| Crystal | Space group | System | Theory | Remark | Result | experiment |
|---|---|---|---|---|---|---|
| TiNbSi | P31m | W substituting for Ti, 1 in 9 | DFT-PBEsol | - | ΔE_sub 1.15 eV | - |
| Sr2SnO4 | P42/ncm | Si substituting for O (site 1 of 3), 1 in 16 | DFT-r2SCAN | doubtful: the moment doesn't fit the electron count, so bands are partly filled on this k-mesh | calculated maximum gap around the Fermi energy 0.323 eV; calculated occupied-unoccupied gap 0.000 eV | undoped Sr2SnO4 (Cmce): optical gap 4.6 eV (roughly, at an unstated temperature, by optical absorption) |
| chalcopyrite AgGaSe2 | I-42d | Fe substituting for Ga, 25% Fe | DFT (LDA) | doubtful: the moment doesn't fit the electron count, so bands are partly filled on this k-mesh | total magnetization of the cell 4.869 Bohr magnetons; largest local magnetic moment (spin contribution) 3.599 Bohr magnetons | - |
| Cu2Ca2PAs | P-6m2 | - | BEEF-vdW | doubtful: the gap is so narrow that the bands may be crossed or inverted | calculated band-gap energy 0.09 eV | - |
| ScRhPt2 | P4/mmm | - | DFT-PBEsol | - | DOS within ~0.4 eV of EF 0.779 states/eV per atom | - |
| Al3CrZn2O8 | R-3m | neutral Zn_Al, 28 atoms/cell | DFT (LDA) | - | total magnetization of the cell 5 Bohr magnetons; largest local magnetic moment (spin contribution) 2.603 Bohr magnetons | - |
| BaPo | Fm-3m | (110) surface, 5.0 Å film | r²SCAN+D4+SOC | - | electron affinity (EA) 1.98 eV | - |
| Co2ZrP2 | I4/mmm | - | DFT (LDA) | doubtful: it includes the strain energy of another functional's geometry | formation enthalpy -1.10 eV/atom | - |
| Cr5S8 | C2/m | Se substituting for S (site 2 of 3), 1 in 16 | DFT (LDA) | not the ground state; doubtful: it includes the strain energy of another functional's geometry | ΔE_sub 0.62 eV | - |
| RhLiRbF6 | P312 | - | DFT-r2SCAN | - | V/N 16.2 Å³ per atom | - |
| Rh4TiLa2Si3 | C222 | Al_Si (5-fold site), substituted fraction x = 1/9 | DFT-HSE06 | - | DOS within ~0.4 eV of EF 0.476 states/eV per atom | - |
| Al2In5N3As4 | R3m | - | DFT-HSE06 | - | DOS within ~0.4 eV of EF 0.060 states/eV per atom | - |
| Ta4Sr3O12 | Im-3 | neutral N_i, 38 atoms/cell | DFT-HSE06 | - | DOS within ~0.4 eV of EF 0.075 states/eV per atom | - |
| anti-ThCr2Si2-type BiLa2O2 | - | - | vdW-DF-cx | - | DOS within ~0.4 eV of EF 0.164 states/eV per atom | - |
| Pd2SrAs4 | I4/mmm | - | DFT-PBEsol | - | C33 115.5 GPa; C44 2.84 GPa; Γ-point frequency of the computational cell's topmost phonon branch 277.0 cm-1; Poisson's ratio (Voigt–Reuss–Hill average) 0.435; polycrystalline longitudinal elastic wave velocity vl 3.881 km s⁻¹; vt (polycrystal) 1.314 km s⁻¹ | - |
| AlZn2LiO4 | I-42m | Pb_Al, substituted fraction x = 1/5 | DFT-r2SCAN | - | ΔE_sub 6.89 eV | - |
| SnIn4Ag3 | P3m1 | Ga_In (next to 3 Ag and 9 In), substituted fraction x = 1/16 | DFT (LDA) | doubtful: it includes the strain energy of another functional's geometry | ΔE_sub 0.10 eV | - |
| Mo4ZrHfO16 | C2 | - | GW (G₀W₀@r²SCAN) | - | calculated band-gap energy 4.69 eV | - |
| RbK7H2Cl2Br4 | Cm | - | DFT-r2SCAN | - | excess enthalpy over a mechanical mixture of P2/m K4HClBr2 and P2/m Rb4HClBr2 3.379 meV per atom | - |
| TlAt | Fm-3m | - | DFT-HSE06 | - | calculated band-gap energy 2.29 eV | - |
| CrNb4ZrC6 | P2/m | neutral Vac_C (site 1 of 4), 24 atoms/cell | DFT-HSE06 | not the ground state; doubtful: the result may owe much to the strain of another method's geometry | total magnetization of the cell 4.458 Bohr magnetons; largest local magnetic moment (spin contribution) 2.478 Bohr magnetons | - |
| RbCl2 | I4/mmm | (100)-oriented surface, 4.5 Å thick film | HISS | - | calculated band-gap energy 4.62 eV | - |
| Y5PdIn4 | P4/mmm | - | DFT-PBEsol | - | DOS within ~0.2 eV of EF 0.585 states/eV per atom | - |
| KAcSeTe | R3m | Bi substituting for Se, 1 in 7 | DFT-r2SCAN | - | total magnetization of the cell 0.999 Bohr magnetons; largest local magnetic moment (spin contribution) 0.334 Bohr magnetons | - |